DFT results

In the lab, PtS (P42/mmc) shows an optical gap of 1.4 eV (at an unstated temperature, by diffuse reflectance). vdW-DF2 predicts that PtS (P42/mmc) has a computed smallest direct gap of 0.10 eV. rev-vdW-DF2 gives Mn3O4 (I41/amd) a computed smallest direct gap of 0.76 eV. HSE06+D3 predicts that K2AgIn3Se6 (#15) has a computed smallest direct gap of 2.18 eV. In experiments on GaV4S8 (F-43m), the band gap is 0.26 eV (cubic lacunar spinel, single crystal, 300 K, infrared reflectivity). HSE06+D3 gives GaV4S8 (F-43m) a computed smallest direct gap of 1.26 eV. Measurements on NaSc(SeO3)2 (Pnma) find an optical gap of 5.5 eV (298 K, UV-vis diffuse reflectance). evGW0 gives NaSc(SeO3)2 (Pnma) (on the r2SCAN structure) a computed smallest direct gap of 6.97 eV. In the lab, TlS (TlS II, α-NaFeO2 type, R-3m) shows an optical gap of 1.0 eV (298 K, metastable high-pressure phase, measured at ambient pressure; approximate, ±0.1 eV, optical absorption). LC-ωPBE gives tetragonal TlS (#140) (geometry: r2SCAN-rVV10) a computed smallest direct gap of 5.65 eV. Measurements on CsIO3 (R3m) find a band gap of 4.2 eV (powder). DD-RSH-CAM with spin-orbit coupling predicts that CsIO3 (#160) (geometry optimized with r2SCAN) has a computed smallest direct gap of 5.72 eV. Experimentally, LiZnN (F-43m) has a band gap of 1.98 eV (photoacoustic spectroscopy). DD-r²SCANH with spin-orbit coupling predicts that Nowotny–Juza LiZnN (geometry optimized with r2SCAN) has a computed smallest direct gap of 2.13 eV. r²SCANh gives ZrTe3O8 (#206) a computed smallest direct gap of 5.05 eV. PBE0 predicts that LiV3O8 (P21/m) has a computed smallest direct gap of 4.16 eV. Measurements on ZnS (P63mc) find a band gap of 3.91 eV (2H, 2 K, gap at Gamma). DD-r²SCANH with spin-orbit coupling predicts that wurtzite ZnS (geometry optimized with r2SCAN) has a computed smallest direct gap of 4.00 eV. HSE06+D3 predicts that defect chalcopyrite ZnGa2S4 has a computed smallest direct gap of 3.69 eV. vdW-DF3-opt2 predicts that CsSnI3 (#62) (remark: it relaxed far from the starting structure) has a computed smallest direct gap of 0.85 eV. Experiment gives FeP4 (P21/c) a band gap of 0.32 eV (monoclinic, 300 K, thermal gap, twice the resistivity activation energy, resistivity vs temperature). B3LYP gives alpha-FeP4 (P21/c) (on the r2SCAN structure) a computed smallest direct gap of 2.59 eV. Measurements on YMnO3 (P63cm) find an optical gap of 1.28 eV (hexagonal, single crystal, 298 K, absorption edge). r²SCAN0 predicts that YMnO3 (#185) has a computed smallest direct gap of 3.75 eV. As measured, Mg3Al2Si3O12 (Ia-3d) has a band gap of 8.7 eV (pyrope, 300 K, normal-incidence specular reflectance). B3LYP predicts that pyrope (Mg3Al2Si3O12) has a computed smallest direct gap of 7.39 eV. Measurements on CsErZnTe3 (Cmcm) find a band gap of 2.12 eV (orthorhombic, approximate). MS2 predicts that CsErZnTe3 (#63) (remark: 4f levels left out) has a computed smallest direct gap of 1.47 eV. Measurements on RbCaF3 (Pm-3m) find a band gap of 10.9 eV. PBEsol predicts that RbCaF3 (#221) has a computed smallest direct gap of 6.64 eV. revPBE+D3 gives rocksalt LiH a computed smallest direct gap of 2.98 eV. Measurements on AgI (P63mc) find a band gap of 2.8 eV. HSE06, corrected for spin-orbit coupling gives β-AgI (#186) a computed smallest direct gap of 2.26 eV. Experiment gives Cs2CdGe3Se8 (P212121) a band gap of 2.49 eV (orthorhombic). TASK gives Cs2CdGe3Se8 (#19) (geometry: r2SCAN-rVV10) a computed smallest direct gap of 2.40 eV. DD-r²SCANH with spin-orbit coupling predicts that LaSbS2Br2 (P21/c) (on the r2SCAN+rVV10 structure) has a computed smallest direct gap of 3.47 eV. r²SCANh gives Rb2CuVS4 (Fddd) (on the r2SCAN+rVV10 structure) a computed smallest direct gap of 2.43 eV. Experimentally, BiI3 (R-3) has a smallest direct gap of 1.96 eV (single crystal, spectroscopic ellipsometry). r²SCAN0 predicts that rhombohedral BiI3 (#148) has a computed smallest direct gap of 4.05 eV. HSE06 gives sulvanite Cu3NbS4 a computed smallest direct gap of 3.16 eV. In the lab, CoSb3 (Im-3) shows a band gap of 0.23 eV (skutterudite). r²SCANh gives skutterudite CoSb3 (geometry optimized with r2SCAN) a computed smallest direct gap of 0.84 eV. In experiments on Ag3CuS2 (I41/amd), the band gap is 1.05 eV (jalpaite, 298 K, direct). HSEsol predicts that jalpaite (Ag3CuS2) has a computed smallest direct gap of 0.90 eV. Measurements on C (Fd-3m) find a smallest direct gap of 7.12 eV (diamond, natural diamond, onset of direct absorption, optical absorption). LC-ωPBE predicts that diamond (C) (geometry optimized with r2SCAN) has a computed smallest direct gap of 12.21 eV. As measured, ZnIn2Te4 (I-4) has a smallest direct gap of 1.87 eV (reflectivity). G₀W₀@PBE gives ZnIn2Te4 (I-4) (on the r2SCAN+rVV10 structure) a computed smallest direct gap of 1.72 eV. In experiments on NiPS3 (C2/m), the optical gap is 1.8 eV (roughly, the onset of absorption above weak d–d peaks, between 10 and 400 K, by spectroscopic ellipsometry, on a single crystal). r²SCANh predicts that NiPS3 (#12) has a computed smallest direct gap of 2.85 eV. vdW-DF-cx predicts that tetragonal Na3SbS4 (#114) has a computed smallest direct gap of 1.84 eV. Experiment gives GdScS3 (Pnma) a band gap of 2.1 eV (optical band gap). r²SCAN0 predicts that GdScS3 (Pnma) has a computed smallest direct gap of 3.88 eV.